Relaxed structures from a DFT study of Hf on Mo's site in MoTe2 (P63/mmc)

They can include metastable forms and reference structures, such as a clean host or a free molecule. Learned potentials proposed many of the starting structures, and made any amorphous part.

A periodic cell (HfMo37Te76, charge -1, atomic moments summing to 0.9 μB), relaxed in r2SCAN+rVV10:
114
Lattice="-12.3977 -9.2029 0 -14.1688 6.1353 0 -7.0844 0 -14.1809" pbc="T T T"
Te -17.624 -8.224 -12.453
Te -19.478 -5.007 -12.495
Te -10.671 -2.075 -12.455
Te -8.932 0.98 -12.453
Te -17.663 4.065 -12.457
Te -26.544 -5.114 -12.427
Te -23.005 -5.113 -12.423
Te -15.946 -5.115 -12.424
Te -28.298 -2.053 -12.436
Te -14.18 -2.05 -12.428
Te -24.773 -2.043 -12.434
Te -21.257 -2.011 -12.434
Te -17.704 -2.017 -12.436
Te -26.573 1.011 -12.427
Te -23.025 1.042 -12.433
Te -19.482 1.041 -12.431
Te -15.939 1.026 -12.442
Te -12.424 1.016 -12.438
Te -21.251 4.124 -12.4
Mo -15.873 -7.162 -10.633
Hf -19.478 -7.097 -10.633
Mo -28.321 -4.099 -10.634
Mo -24.776 -4.084 -10.634
Mo -14.174 -4.096 -10.633
Mo -21.264 -4.035 -10.634
Mo -17.688 -4.039 -10.634
Mo -8.95 -1.075 -10.633
Mo -26.539 -1.037 -10.633
Mo -23.021 -0.994 -10.634
Mo -19.479 -1.001 -10.635
Mo -15.941 -1.002 -10.636
Mo -12.409 -1.031 -10.634
Mo -24.806 2.041 -10.633
Mo -17.698 2.046 -10.635
Mo -14.181 2.038 -10.635
Mo -10.684 2.039 -10.634
Mo -21.255 2.061 -10.634
Mo -19.381 5.061 -10.633
Te -21.25 4.123 -8.866
Te -17.623 -8.223 -8.811
Te -23.005 -5.113 -8.846
Te -15.948 -5.115 -8.842
Te -12.403 -5.125 -8.839
Te -19.477 -5.005 -8.773
Te -28.298 -2.054 -8.83
Te -10.672 -2.075 -8.813
Te -24.772 -2.046 -8.832
Te -21.255 -2.011 -8.834
Te -17.703 -2.016 -8.835
Te -14.181 -2.05 -8.839
Te -23.024 1.041 -8.833
Te -19.482 1.039 -8.838
Te -15.939 1.025 -8.829
Te -12.425 1.015 -8.831
Te -8.932 0.979 -8.814
Te -17.662 4.063 -8.812
Te -14.146 4.088 -8.842
Te -19.481 -7.158 -5.348
Te -15.936 -7.157 -5.341
Te -12.397 -7.159 -5.335
Te -24.796 -4.089 -5.34
Te -21.257 -4.087 -5.342
Te -17.708 -4.089 -5.343
Te -14.168 -4.09 -5.341
Te -10.629 -4.092 -5.34
Te -23.026 -1.023 -5.339
Te -19.482 -1.022 -5.343
Te -15.938 -1.022 -5.341
Te -12.398 -1.024 -5.341
Te -8.856 -1.026 -5.344
Te -5.311 -1.025 -5.344
Te -21.254 2.045 -5.344
Te -17.711 2.044 -5.341
Te -14.169 2.047 -5.34
Te -10.628 2.046 -5.343
Te -15.939 5.114 -5.339
Mo -14.169 -8.181 -3.539
Mo -23.025 -5.113 -3.543
Mo -19.481 -5.111 -3.549
Mo -15.939 -5.111 -3.544
Mo -12.398 -5.112 -3.539
Mo -8.854 -5.112 -3.544
Mo -24.795 -2.046 -3.538
Mo -21.252 -2.044 -3.543
Mo -17.71 -2.044 -3.545
Mo -14.168 -2.045 -3.542
Mo -10.626 -2.046 -3.544
Mo -7.083 -2.047 -3.545
Mo -19.482 1.022 -3.545
Mo -15.939 1.023 -3.543
Mo -12.398 1.022 -3.544
Mo -8.855 1.022 -3.549
Mo -5.312 1.022 -3.548
Mo -17.711 4.089 -3.544
Mo -14.168 4.09 -3.542
Te -7.084 2.046 -1.752
Te -15.944 -7.156 -1.747
Te -12.397 -7.158 -1.739
Te -24.794 -4.093 -1.743
Te -21.251 -4.091 -1.749
Te -17.712 -4.091 -1.747
Te -14.171 -4.089 -1.744
Te -10.623 -4.09 -1.745
Te -7.083 -4.091 -1.746
Te -23.023 -1.021 -1.744
Te -19.48 -1.022 -1.747
Te -15.94 -1.022 -1.746
Te -12.396 -1.023 -1.745
Te -8.854 -1.022 -1.75
Te -5.314 -1.022 -1.748
Te -17.712 2.044 -1.748
Te -14.168 2.046 -1.744
Te -10.625 2.043 -1.749
Te -15.941 5.11 -1.743

A periodic cell (HfMo17Te36, charge +1, net moment 3 μB), relaxed in HSE06 with forces of up to 0.14 eV/Å left:
54
Lattice="10.6266 0 0 5.3133 9.2029 0 0 0 14.1809" pbc="T T T"
Te 1.88 0.972 1.726
Te 5.325 1.015 1.719
Te 8.772 0.986 1.734
Te 10.627 4.238 1.723
Te 8.887 7.192 1.722
Te 12.383 7.195 1.719
Te 3.525 4.095 1.809
Te 7.096 4.101 1.804
Te 5.316 7.182 1.802
Hf 10.639 2.068 3.546
Mo 3.638 2.001 3.552
Mo 6.997 2.011 3.552
Mo 5.306 5.12 3.551
Mo 8.846 5.232 3.552
Mo 12.397 5.237 3.553
Mo 7.17 8.131 3.551
Mo 14.087 8.138 3.551
Mo 10.635 8.198 3.551
Te 3.526 4.094 5.295
Te 7.098 4.099 5.299
Te 5.316 7.182 5.3
Te 1.88 0.972 5.374
Te 5.326 1.013 5.384
Te 8.775 0.988 5.364
Te 10.626 4.233 5.377
Te 8.886 7.19 5.381
Te 12.386 7.195 5.384
Te 3.542 2.044 8.857
Te 7.084 2.044 8.857
Te 10.626 2.044 8.855
Te 5.312 5.111 8.853
Te 8.855 5.111 8.857
Te 12.397 5.111 8.856
Te 7.083 8.179 8.858
Te 10.626 8.18 8.86
Te 14.17 8.18 8.857
Mo 1.775 1.027 10.625
Mo 5.317 1.028 10.625
Mo 8.861 1.028 10.625
Mo 3.547 4.096 10.624
Mo 7.086 4.095 10.624
Mo 10.631 4.094 10.626
Mo 5.317 7.159 10.625
Mo 8.858 7.161 10.625
Mo 12.403 7.161 10.624
Te 3.541 2.047 12.392
Te 7.084 2.047 12.392
Te 10.626 2.045 12.395
Te 5.311 5.112 12.395
Te 8.852 5.113 12.392
Te 12.398 5.114 12.392
Te 7.083 8.179 12.392
Te 10.626 8.181 12.39
Te 14.168 8.18 12.392

A periodic cell (HfMo17Te36, net moment 2 μB), relaxed in HSE06:
54
Lattice="10.6266 0 0 5.3133 9.2029 0 0 0 14.1809" pbc="T T T"
Te 1.87 0.964 1.736
Te 5.342 1.01 1.732
Te 8.777 0.979 1.713
Te 10.624 4.213 1.707
Te 8.885 7.147 1.718
Te 12.376 7.187 1.72
Te 3.514 4.084 1.808
Te 7.082 4.092 1.772
Te 5.314 7.178 1.803
Mo 3.636 1.98 3.542
Mo 7.047 2.045 3.542
Hf 10.601 2.07 3.543
Mo 5.31 5.11 3.543
Mo 8.814 5.159 3.542
Mo 12.377 5.229 3.543
Mo 7.191 8.111 3.542
Mo 14.09 8.148 3.543
Mo 10.622 8.176 3.542
Te 1.872 0.963 5.349
Te 3.514 4.083 5.277
Te 7.082 4.091 5.313
Te 5.315 7.178 5.282
Te 5.342 1.008 5.353
Te 8.778 0.977 5.372
Te 10.624 4.211 5.378
Te 8.886 7.146 5.366
Te 12.376 7.186 5.365
Te 3.543 2.044 8.861
Te 7.085 2.046 8.863
Te 10.628 2.044 8.859
Te 5.309 5.112 8.858
Te 8.854 5.11 8.863
Te 12.399 5.113 8.861
Te 7.084 8.178 8.862
Te 10.627 8.181 8.862
Te 14.169 8.18 8.862
Mo 1.776 1.025 10.632
Mo 5.317 1.027 10.632
Mo 8.862 1.027 10.632
Mo 3.546 4.094 10.632
Mo 7.083 4.096 10.632
Mo 10.631 4.093 10.632
Mo 5.316 7.158 10.631
Mo 8.859 7.16 10.631
Mo 12.402 7.161 10.632
Te 3.543 2.045 12.403
Te 7.085 2.047 12.401
Te 10.629 2.044 12.404
Te 5.309 5.112 12.406
Te 8.854 5.111 12.4
Te 12.399 5.113 12.402
Te 7.084 8.178 12.401
Te 10.627 8.18 12.401
Te 14.169 8.179 12.401

A periodic cell (HfMo17Te36, charge -1, net moment 1 μB), relaxed in HSE06 with forces of up to 0.12 eV/Å left:
54
Lattice="10.6266 0 0 5.3133 9.2029 0 0 0 14.1809" pbc="T T T"
Te 1.868 0.965 1.703
Te 8.774 0.978 1.739
Te 10.624 4.206 1.714
Te 8.873 7.177 1.715
Te 5.301 1.014 1.751
Te 3.541 4.09 1.792
Te 7.105 4.086 1.795
Te 5.317 7.175 1.792
Te 12.383 7.159 1.755
Mo 3.584 2.027 3.543
Mo 7.021 2.009 3.543
Hf 10.665 2.053 3.543
Mo 5.326 5.116 3.543
Mo 8.838 5.222 3.543
Mo 12.406 5.159 3.543
Mo 7.153 8.115 3.543
Mo 14.117 8.146 3.543
Mo 10.606 8.173 3.543
Te 5.301 1.012 5.335
Te 8.774 0.978 5.347
Te 3.541 4.091 5.294
Te 7.105 4.086 5.29
Te 5.317 7.174 5.295
Te 12.384 7.159 5.331
Te 1.868 0.964 5.383
Te 10.624 4.205 5.372
Te 8.874 7.176 5.371
Te 3.541 2.046 8.859
Te 7.082 2.045 8.86
Te 10.625 2.045 8.857
Te 5.313 5.113 8.855
Te 8.853 5.112 8.86
Te 12.397 5.111 8.858
Te 7.082 8.179 8.86
Te 10.625 8.181 8.859
Te 14.168 8.18 8.859
Mo 1.774 1.027 10.63
Mo 5.316 1.026 10.632
Mo 8.859 1.027 10.631
Mo 3.547 4.095 10.631
Mo 7.085 4.095 10.631
Mo 10.63 4.094 10.632
Mo 5.316 7.158 10.631
Mo 8.859 7.162 10.631
Mo 12.4 7.161 10.63
Te 3.54 2.046 12.403
Te 7.083 2.044 12.403
Te 10.626 2.044 12.405
Te 5.313 5.112 12.407
Te 8.853 5.112 12.402
Te 12.398 5.112 12.403
Te 7.082 8.179 12.402
Te 10.627 8.179 12.403
Te 14.167 8.179 12.402

A periodic cell (HfMo17Te36, charge -2), relaxed in HSE06:
54
Lattice="10.6266 0 0 5.3133 9.2029 0 0 0 14.1809" pbc="T T T"
Te 1.851 0.976 1.694
Te 5.318 1.014 1.733
Te 8.779 0.979 1.704
Te 10.627 4.182 1.693
Te 12.392 7.166 1.738
Te 3.528 4.082 1.788
Te 7.094 4.087 1.774
Te 5.315 7.167 1.774
Te 8.866 7.164 1.761
Mo 3.585 2.002 3.527
Mo 7.032 2.026 3.527
Hf 10.627 2.042 3.527
Mo 5.316 5.113 3.527
Mo 8.854 5.142 3.527
Mo 12.382 5.165 3.527
Mo 14.13 8.144 3.528
Mo 7.11 8.161 3.528
Mo 10.636 8.186 3.527
Te 5.318 1.014 5.321
Te 3.528 4.082 5.267
Te 7.094 4.087 5.28
Te 5.315 7.166 5.282
Te 8.866 7.163 5.293
Te 12.393 7.166 5.317
Te 1.851 0.976 5.361
Te 8.779 0.978 5.351
Te 10.627 4.182 5.363
Te 10.627 2.046 8.849
Te 5.312 5.112 8.845
Te 12.399 5.112 8.85
Te 7.083 8.177 8.85
Te 10.625 8.18 8.85
Te 3.543 2.045 8.851
Te 7.084 2.045 8.851
Te 8.854 5.112 8.85
Te 14.17 8.18 8.85
Mo 1.775 1.025 10.623
Mo 5.317 1.025 10.625
Mo 8.86 1.026 10.624
Mo 3.548 4.094 10.624
Mo 7.084 4.095 10.624
Mo 10.63 4.094 10.625
Mo 5.317 7.156 10.624
Mo 8.858 7.16 10.624
Mo 12.401 7.161 10.623
Te 3.542 2.045 12.399
Te 7.085 2.045 12.398
Te 10.628 2.044 12.4
Te 5.313 5.111 12.404
Te 8.853 5.112 12.399
Te 12.399 5.112 12.398
Te 7.083 8.178 12.398
Te 10.626 8.178 12.399
Te 14.17 8.179 12.397

A periodic cell (HfMo17Te36), relaxed in HSE06 with forces of up to 0.16 eV/Å left:
54
Lattice="10.6266 0 0 5.3133 9.2029 0 0 0 14.1809" pbc="T T T"
Te 1.868 0.957 1.726
Te 8.753 0.963 1.735
Te 10.617 4.202 1.736
Te 8.884 7.175 1.707
Te 5.288 1.019 1.764
Te 3.561 4.105 1.769
Te 7.112 4.09 1.788
Te 12.377 7.14 1.758
Te 5.324 7.19 1.79
Mo 7.013 2.022 3.544
Hf 10.64 2.037 3.543
Mo 3.568 2.076 3.543
Mo 5.338 5.13 3.543
Mo 12.432 5.128 3.544
Mo 8.835 5.234 3.544
Mo 7.181 8.102 3.543
Mo 14.101 8.127 3.543
Mo 10.605 8.165 3.544
Te 5.287 1.019 5.323
Te 3.561 4.106 5.318
Te 7.111 4.09 5.3
Te 12.377 7.141 5.33
Te 5.324 7.19 5.298
Te 1.867 0.958 5.361
Te 8.754 0.963 5.352
Te 10.617 4.202 5.351
Te 8.884 7.175 5.381
Te 3.541 2.047 8.861
Te 7.081 2.046 8.861
Te 10.625 2.044 8.857
Te 5.314 5.114 8.857
Te 8.854 5.113 8.861
Te 12.398 5.111 8.86
Te 7.084 8.18 8.862
Te 10.627 8.183 8.859
Te 14.167 8.179 8.86
Mo 1.773 1.028 10.631
Mo 5.315 1.027 10.632
Mo 8.858 1.026 10.63
Mo 3.548 4.096 10.631
Mo 7.086 4.095 10.631
Mo 10.63 4.091 10.63
Mo 5.316 7.159 10.63
Mo 8.861 7.163 10.63
Mo 12.4 7.161 10.629
Te 3.541 2.047 12.401
Te 7.082 2.045 12.401
Te 10.625 2.044 12.404
Te 5.314 5.113 12.404
Te 8.855 5.113 12.399
Te 12.398 5.112 12.399
Te 7.084 8.179 12.399
Te 10.628 8.181 12.401
Te 14.167 8.178 12.4

A periodic cell (HfMo17Te36, charge +1, net moment 1 μB), relaxed in HSE06:
54
Lattice="10.6266 0 0 5.3133 9.2029 0 0 0 14.1809" pbc="T T T"
Te 1.879 0.968 1.732
Te 5.325 1.017 1.724
Te 8.777 0.991 1.735
Te 10.62 4.229 1.742
Te 8.891 7.19 1.71
Te 12.378 7.196 1.724
Te 3.522 4.097 1.809
Te 7.096 4.107 1.792
Te 5.32 7.185 1.806
Mo 3.636 2 3.552
Mo 7.001 2.027 3.553
Hf 10.64 2.051 3.551
Mo 5.315 5.115 3.552
Mo 8.83 5.239 3.553
Mo 12.395 5.239 3.553
Mo 7.188 8.122 3.551
Mo 14.086 8.144 3.553
Mo 10.629 8.192 3.552
Te 3.523 4.095 5.297
Te 7.097 4.105 5.313
Te 5.322 7.184 5.3
Te 1.88 0.967 5.37
Te 5.325 1.014 5.381
Te 8.779 0.99 5.369
Te 10.62 4.223 5.362
Te 8.891 7.188 5.394
Te 12.38 7.194 5.382
Te 5.312 5.112 8.849
Te 3.543 2.045 8.854
Te 7.084 2.046 8.855
Te 10.627 2.044 8.851
Te 8.854 5.112 8.855
Te 12.397 5.112 8.854
Te 7.083 8.179 8.856
Te 10.627 8.181 8.856
Te 14.17 8.18 8.855
Mo 1.775 1.028 10.623
Mo 5.316 1.028 10.623
Mo 8.861 1.028 10.623
Mo 3.547 4.095 10.623
Mo 7.084 4.096 10.623
Mo 10.63 4.093 10.623
Mo 5.316 7.158 10.623
Mo 8.859 7.162 10.624
Mo 12.402 7.162 10.623
Te 3.541 2.047 12.392
Te 7.084 2.047 12.391
Te 10.627 2.045 12.396
Te 5.311 5.113 12.396
Te 8.853 5.113 12.391
Te 12.397 5.113 12.392
Te 7.082 8.18 12.391
Te 10.627 8.182 12.39
Te 14.168 8.181 12.392

A periodic cell (HfMo17Te36, charge +1, net moment 3 μB), relaxed in DD-RSH-CAM with forces of up to 0.17 eV/Å left:
54
Lattice="10.6266 0 0 5.3133 9.2029 0 0 0 14.1809" pbc="T T T"
Te 1.884 0.97 1.714
Te 5.326 1.016 1.715
Te 8.769 0.985 1.723
Te 10.627 4.243 1.711
Te 8.887 7.192 1.718
Te 12.384 7.195 1.715
Te 3.524 4.094 1.807
Te 7.097 4.101 1.8
Te 5.316 7.183 1.799
Hf 10.64 2.069 3.547
Mo 3.635 1.999 3.553
Mo 7.001 2.011 3.553
Mo 5.306 5.12 3.551
Mo 8.847 5.229 3.553
Mo 12.394 5.235 3.554
Mo 7.168 8.133 3.551
Mo 14.089 8.141 3.551
Mo 10.635 8.199 3.552
Te 3.525 4.094 5.299
Te 7.098 4.099 5.303
Te 5.316 7.183 5.304
Te 1.883 0.97 5.386
Te 5.327 1.014 5.389
Te 8.773 0.987 5.376
Te 10.626 4.237 5.389
Te 8.886 7.19 5.385
Te 12.388 7.195 5.389
Te 10.626 2.043 8.85
Te 5.312 5.11 8.848
Te 3.541 2.044 8.852
Te 7.084 2.043 8.853
Te 8.855 5.111 8.852
Te 12.397 5.11 8.851
Te 7.083 8.178 8.853
Te 10.626 8.179 8.856
Te 14.17 8.18 8.853
Mo 1.775 1.027 10.624
Mo 5.317 1.029 10.624
Mo 8.861 1.028 10.625
Mo 3.547 4.096 10.623
Mo 7.086 4.096 10.623
Mo 10.631 4.094 10.625
Mo 5.317 7.159 10.624
Mo 8.858 7.161 10.624
Mo 12.403 7.161 10.623
Te 3.541 2.047 12.396
Te 7.084 2.047 12.396
Te 10.625 2.045 12.4
Te 5.311 5.112 12.399
Te 8.852 5.113 12.396
Te 12.398 5.113 12.396
Te 7.082 8.18 12.396
Te 10.625 8.181 12.393
Te 14.168 8.18 12.396

A periodic cell (HfMo17Te36, net moment 2 μB), relaxed in DD-RSH-CAM with forces of up to 0.12 eV/Å left:
54
Lattice="10.6266 0 0 5.3133 9.2029 0 0 0 14.1809" pbc="T T T"
Te 1.875 0.96 1.721
Te 5.341 1.011 1.725
Te 8.777 0.98 1.702
Te 10.623 4.217 1.695
Te 8.884 7.148 1.713
Te 12.377 7.188 1.718
Te 3.512 4.083 1.806
Te 7.082 4.091 1.769
Te 5.314 7.178 1.799
Mo 3.631 1.975 3.542
Mo 7.05 2.04 3.542
Hf 10.607 2.069 3.543
Mo 5.307 5.111 3.543
Mo 8.817 5.161 3.542
Mo 12.372 5.226 3.543
Mo 7.189 8.113 3.542
Mo 10.621 8.177 3.542
Mo 14.093 8.153 3.543
Te 3.513 4.082 5.279
Te 7.082 4.091 5.315
Te 5.316 7.178 5.286
Te 1.876 0.959 5.363
Te 5.342 1.009 5.36
Te 8.778 0.978 5.383
Te 10.623 4.215 5.391
Te 8.885 7.147 5.372
Te 12.378 7.186 5.367
Te 3.543 2.044 8.856
Te 7.085 2.046 8.858
Te 10.628 2.044 8.855
Te 5.309 5.112 8.853
Te 8.854 5.11 8.859
Te 12.398 5.112 8.857
Te 7.084 8.178 8.858
Te 10.627 8.181 8.858
Te 14.169 8.179 8.858
Mo 1.776 1.025 10.631
Mo 5.317 1.027 10.632
Mo 8.862 1.027 10.632
Mo 3.546 4.094 10.632
Mo 7.083 4.096 10.632
Mo 10.631 4.092 10.632
Mo 5.316 7.158 10.632
Mo 8.859 7.16 10.631
Mo 12.402 7.161 10.632
Te 3.542 2.045 12.407
Te 7.085 2.047 12.405
Te 10.628 2.044 12.409
Te 5.309 5.112 12.41
Te 8.853 5.111 12.403
Te 12.398 5.113 12.406
Te 7.084 8.178 12.406
Te 10.627 8.18 12.405
Te 14.169 8.179 12.405

A periodic cell (HfMo17Te36, charge -1, net moment 1 μB), relaxed in DD-RSH-CAM with forces of up to 0.16 eV/Å left:
54
Lattice="10.6266 0 0 5.3133 9.2029 0 0 0 14.1809" pbc="T T T"
Te 1.871 0.963 1.689
Te 5.303 1.014 1.745
Te 8.772 0.978 1.723
Te 10.623 4.211 1.704
Te 8.873 7.178 1.71
Te 3.54 4.089 1.79
Te 7.106 4.085 1.792
Te 5.316 7.175 1.788
Te 12.384 7.161 1.751
Mo 3.583 2.021 3.543
Mo 7.024 2.004 3.543
Hf 10.664 2.051 3.543
Mo 5.326 5.115 3.543
Mo 8.841 5.222 3.543
Mo 12.402 5.161 3.543
Mo 7.152 8.119 3.543
Mo 10.606 8.174 3.543
Mo 14.117 8.151 3.543
Te 5.303 1.012 5.341
Te 3.539 4.09 5.296
Te 7.106 4.084 5.293
Te 5.316 7.174 5.299
Te 12.385 7.16 5.335
Te 1.871 0.963 5.396
Te 8.773 0.977 5.363
Te 10.624 4.209 5.382
Te 8.874 7.176 5.376
Te 3.541 2.046 8.855
Te 7.082 2.045 8.856
Te 10.625 2.045 8.852
Te 5.312 5.112 8.85
Te 8.853 5.112 8.856
Te 12.397 5.111 8.854
Te 7.082 8.179 8.856
Te 10.625 8.181 8.855
Te 14.167 8.18 8.855
Mo 1.774 1.027 10.63
Mo 5.316 1.027 10.632
Mo 8.86 1.027 10.631
Mo 3.548 4.096 10.631
Mo 7.084 4.095 10.631
Mo 10.63 4.094 10.632
Mo 5.316 7.158 10.631
Mo 8.859 7.162 10.631
Mo 12.4 7.161 10.63
Te 3.54 2.046 12.408
Te 7.083 2.044 12.407
Te 10.626 2.044 12.41
Te 5.312 5.112 12.412
Te 8.853 5.112 12.407
Te 12.398 5.112 12.407
Te 7.082 8.179 12.406
Te 10.627 8.179 12.407
Te 14.167 8.179 12.406

A periodic cell (HfMo17Te36, charge -2), relaxed in DD-RSH-CAM with forces of up to 0.10 eV/Å left:
54
Lattice="10.6266 0 0 5.3133 9.2029 0 0 0 14.1809" pbc="T T T"
Te 1.856 0.974 1.682
Te 5.319 1.014 1.729
Te 8.776 0.977 1.692
Te 10.627 4.187 1.682
Te 12.393 7.167 1.733
Te 3.527 4.081 1.786
Te 7.095 4.086 1.771
Te 5.315 7.168 1.772
Te 8.866 7.164 1.758
Mo 3.583 1.998 3.527
Mo 7.035 2.022 3.527
Hf 10.627 2.042 3.527
Mo 5.316 5.113 3.527
Mo 8.859 5.141 3.527
Mo 12.377 5.166 3.527
Mo 14.128 8.147 3.528
Mo 7.111 8.164 3.528
Mo 10.636 8.186 3.527
Te 5.319 1.014 5.325
Te 3.527 4.081 5.268
Te 7.095 4.086 5.282
Te 5.315 7.168 5.284
Te 8.866 7.163 5.297
Te 12.393 7.167 5.322
Te 1.856 0.974 5.373
Te 8.776 0.976 5.364
Te 10.627 4.187 5.375
Te 3.543 2.045 8.847
Te 7.084 2.045 8.848
Te 10.627 2.045 8.845
Te 5.312 5.112 8.84
Te 8.853 5.112 8.846
Te 12.398 5.112 8.846
Te 7.083 8.177 8.846
Te 10.625 8.18 8.846
Te 14.17 8.179 8.846
Mo 1.776 1.025 10.623
Mo 5.317 1.025 10.626
Mo 8.86 1.026 10.624
Mo 3.548 4.094 10.624
Mo 7.084 4.095 10.624
Mo 10.63 4.095 10.625
Mo 5.317 7.156 10.624
Mo 8.858 7.16 10.624
Mo 12.401 7.161 10.623
Te 3.542 2.045 12.403
Te 7.085 2.045 12.402
Te 10.628 2.044 12.404
Te 5.313 5.111 12.409
Te 8.853 5.112 12.403
Te 12.399 5.112 12.402
Te 7.083 8.178 12.402
Te 10.626 8.178 12.403
Te 14.17 8.178 12.401

A periodic cell (HfMo17Te36), relaxed in DD-RSH-CAM with forces of up to 0.14 eV/Å left:
54
Lattice="10.6266 0 0 5.3133 9.2029 0 0 0 14.1809" pbc="T T T"
Te 1.866 0.964 1.715
Te 8.754 0.965 1.706
Te 10.621 4.203 1.726
Te 8.878 7.171 1.728
Te 5.303 1.022 1.764
Te 3.549 4.099 1.776
Te 7.106 4.093 1.786
Te 5.322 7.186 1.788
Te 12.383 7.154 1.756
Mo 7.033 2.027 3.547
Hf 10.615 2.027 3.544
Mo 3.567 2.05 3.545
Mo 5.327 5.124 3.546
Mo 12.411 5.139 3.546
Mo 8.849 5.198 3.546
Mo 7.159 8.132 3.543
Mo 14.115 8.142 3.543
Mo 10.617 8.171 3.545
Te 5.303 1.018 5.327
Te 3.549 4.098 5.315
Te 7.107 4.09 5.305
Te 5.324 7.186 5.301
Te 12.387 7.152 5.333
Te 1.868 0.961 5.371
Te 8.756 0.963 5.382
Te 10.622 4.199 5.366
Te 8.878 7.171 5.361
Te 3.542 2.045 8.854
Te 7.082 2.045 8.854
Te 10.626 2.044 8.852
Te 5.314 5.112 8.851
Te 8.856 5.111 8.855
Te 12.398 5.11 8.854
Te 7.085 8.179 8.856
Te 10.628 8.181 8.854
Te 14.168 8.178 8.855
Mo 1.774 1.029 10.63
Mo 5.316 1.027 10.629
Mo 8.859 1.027 10.629
Mo 3.548 4.095 10.629
Mo 7.086 4.096 10.629
Mo 10.631 4.092 10.629
Mo 5.317 7.159 10.628
Mo 8.861 7.162 10.629
Mo 12.401 7.161 10.629
Te 3.541 2.047 12.405
Te 7.081 2.046 12.403
Te 10.625 2.045 12.407
Te 5.313 5.114 12.407
Te 8.854 5.114 12.402
Te 12.397 5.113 12.404
Te 7.083 8.181 12.403
Te 10.628 8.182 12.404
Te 14.168 8.179 12.403

A periodic cell (HfMo17Te36), relaxed in DD-RSH-CAM:
54
Lattice="10.6266 0 0 5.3133 9.2029 0 0 0 14.1809" pbc="T T T"
Te 1.872 0.962 1.715
Te 5.331 0.998 1.724
Te 8.783 0.983 1.708
Te 10.625 4.215 1.721
Te 8.867 7.17 1.698
Te 12.383 7.195 1.725
Te 3.519 4.081 1.805
Te 7.095 4.08 1.788
Te 5.309 7.17 1.786
Mo 3.637 1.975 3.543
Mo 7.041 2.005 3.543
Hf 10.625 2.04 3.543
Mo 5.31 5.107 3.543
Mo 8.821 5.225 3.543
Mo 12.387 5.237 3.543
Mo 7.156 8.097 3.543
Mo 10.604 8.171 3.543
Mo 14.119 8.161 3.543
Te 3.52 4.08 5.282
Te 7.095 4.08 5.298
Te 5.309 7.169 5.301
Te 1.874 0.961 5.37
Te 5.332 0.996 5.362
Te 8.784 0.981 5.378
Te 10.625 4.213 5.366
Te 8.868 7.169 5.388
Te 12.384 7.193 5.361
Te 3.543 2.046 8.856
Te 7.083 2.046 8.858
Te 10.626 2.045 8.853
Te 5.311 5.111 8.851
Te 8.854 5.111 8.858
Te 12.398 5.112 8.856
Te 7.082 8.18 8.859
Te 10.627 8.181 8.858
Te 14.169 8.18 8.857
Mo 1.774 1.028 10.631
Mo 5.316 1.027 10.631
Mo 8.861 1.028 10.631
Mo 3.548 4.095 10.631
Mo 7.084 4.096 10.631
Mo 10.631 4.093 10.631
Mo 5.316 7.157 10.631
Mo 8.86 7.162 10.631
Mo 12.401 7.161 10.631
Te 3.542 2.046 12.406
Te 7.084 2.046 12.405
Te 10.626 2.045 12.409
Te 5.311 5.111 12.411
Te 8.854 5.111 12.403
Te 12.398 5.113 12.406
Te 7.082 8.18 12.404
Te 10.627 8.18 12.404
Te 14.169 8.179 12.404

A periodic cell (HfMo17Te36, charge +1, net moment 1 μB), relaxed in DD-RSH-CAM with forces of up to 0.10 eV/Å left:
54
Lattice="10.6266 0 0 5.3133 9.2029 0 0 0 14.1809" pbc="T T T"
Te 1.883 0.967 1.726
Te 5.329 1.02 1.724
Te 8.776 0.991 1.725
Te 10.619 4.232 1.729
Te 8.892 7.185 1.712
Te 12.379 7.197 1.723
Te 3.519 4.096 1.809
Te 7.093 4.109 1.789
Te 5.321 7.187 1.807
Mo 3.633 2 3.555
Mo 7.01 2.032 3.557
Hf 10.639 2.053 3.552
Mo 5.311 5.115 3.555
Mo 8.831 5.223 3.556
Mo 12.387 5.234 3.556
Mo 7.189 8.128 3.554
Mo 14.088 8.148 3.556
Mo 10.631 8.193 3.555
Te 3.52 4.094 5.302
Te 7.094 4.107 5.321
Te 5.324 7.187 5.303
Te 1.883 0.967 5.378
Te 5.329 1.017 5.386
Te 8.781 0.991 5.382
Te 10.619 4.224 5.378
Te 8.892 7.184 5.396
Te 12.38 7.194 5.388
Te 3.543 2.044 8.847
Te 7.084 2.045 8.849
Te 10.627 2.043 8.844
Te 5.311 5.111 8.842
Te 8.854 5.11 8.85
Te 12.397 5.111 8.848
Te 14.17 8.18 8.849
Te 7.084 8.178 8.85
Te 10.627 8.18 8.85
Mo 1.775 1.028 10.621
Mo 5.317 1.028 10.62
Mo 8.862 1.028 10.621
Mo 3.548 4.095 10.62
Mo 7.083 4.097 10.62
Mo 10.631 4.093 10.621
Mo 5.316 7.158 10.62
Mo 8.859 7.161 10.621
Mo 12.402 7.162 10.62
Te 3.541 2.047 12.395
Te 7.083 2.047 12.393
Te 10.626 2.045 12.398
Te 5.31 5.113 12.398
Te 8.852 5.113 12.393
Te 12.397 5.114 12.394
Te 7.082 8.18 12.393
Te 10.626 8.182 12.392
Te 14.168 8.181 12.393
